First-principles data

Calculations on Ba₂SbI [P4/mmm] (biaxial ε∥ = +2.4%, (001) plane) with PET-OMAD-S (machine-learned potential) (remark: without LO-TO splitting) yield a highest phonon wavenumber at q = 0 (without LO–TO splitting) of 114 cm-1. With DFT-PBE, we obtain for PbGeSi₁₄ [P4̄2m] (uniaxially strained by +1.6% along [001], zero transverse strain) a mean nearest-neighbour distance of 2.413 Å, a min. Si–1NN distance of 2.390 Å and a distance from Si to its farthest first-shell neighbor of 2.610 Å. In the lab, In3Al2P5 (alloy, P63mc) shows a band gap of 2.23 eV (nanostructure, 300 K, photoluminescence). With DFT (LDA), we obtain for the indium aluminum phosphide In₃Al₂P₅ [R3m] (+0.8% axial strain in the [0001] direction) a calculated electronic band gap of 0.98 eV. With WC, we obtain for Cd₃TeS₂ [Cmc2₁] (+1.2% axial strain in the [100] direction) a calculated electronic band gap of 0.78 eV. Calculations on a 2D sheet of bismuth chloride (in-plane uniaxial ε = -1.6%, ⊥ shortest lattice translation) with DFT (LDA) yield an ionisation energy of 7.82 eV. Calculations on a 2D sheet of InCr₃O₄Cl₄ (+0.75% in-plane biaxial strain) with DFT-PBE yield a maximum local spin moment of 3.112 μB. With DFT-PBEsol, we obtain for the potassium lanthanum titanium oxide KLaTi₂O₆ [Fm3̄m] an average electron effective mass of 0.54 m_0. With DFT-PBE, we obtain for intermetallic CaCdSn [P6̄2m] a density of states within about 0.2 eV of the Fermi energy of 0.142 states/eV per atom. With BLYP, we obtain for Ti3Fe5 [Im-3m] (-3% biaxial strain in the (001) plane) a net magnetization of 0.54 μ_B/atom. Calculations on the scandium indium nitride Sc₃InN₄ [C2/m] (C2/m chemical order, 42% hetero-pairs) with DFT-PBE yield a calculated electronic band gap of 0.98 eV. With GFN1-xTB (tight binding), we obtain for GeSi5 [P3m1] a min. optical phonon freq. at Γ (imag. as negative) of 72.41 cm-1. Calculations on CdI2-type platinum diselenide (uniaxially strained by +2% along [0001], zero transverse strain) with DFT-r2SCAN yield a density of states within about 0.2 eV of the Fermi energy of 0.189 states/eV per atom and a mean Fermi speed of 4.347 10⁵ m/s. Calculations on intermetallic CoAl₂ [P3̄m1] with DFT-r2SCAN yield a min. optical phonon freq. at Γ (imag. as negative) of 176.5 cm-1. With r2SCAN+D3(BJ), we obtain for Bi5Sb3Se12 [Pm] a calculated electronic band gap of 1.10 eV. Calculations on the rubidium silver manganese oxide Rb₃AgMnO₄ [C2/c] with PBE+U yield a maximum local spin moment of 3.780 μB. Calculations on the cadmium beryllium telluride CdBe₂Te₃ [C222] with DFT-PBEsol yield a volume per atom of 23.3 Å³ per atom.